We ran GFN1-xTB (tight binding) on In3GaN4 in P63mc (+1% biaxial strain in the (10-10) plane) and found that its volume is 16.3 Å³ per atom. When InScZnO₄ in R3m is calculated with MACE-MPA-0 (machine-learned potential), the volume is 13.1 Å³ per atom. We ran PET-MAD-S 1.6 (machine-learned potential) on BAlP₂ in P3m1 and found that its volume is 15.9 Å³ per atom. When δ-tungsten mononitride in P-6m2 is calculated with LDA, the volume is 9.9 Å³ per atom. As measured, it has a volume of 10.23 Å³/atom (diffraction). When Sc₂SnHfO₆ in R-3 (under 3 GPa) is calculated with PET-OMAD-S+D3(BJ) (machine-learned potential), the volume is 13.3 Å³ per atom. We ran PBE+U on Os₂NiO₆ in R-3m and found that its volume is 12.7 Å³ per atom. When In₂GaAlAs₃P in Cm (ε_biax = -1.2% in the (001) plane) is calculated with PET-OMat-S (machine-learned potential), the volume is 25.3 Å³ per atom. When ordered Mg₀.₅Zn₀.₅O in P3m1 is calculated with PET-OMat-S (machine-learned potential), the volume is 12.3 Å³ per atom.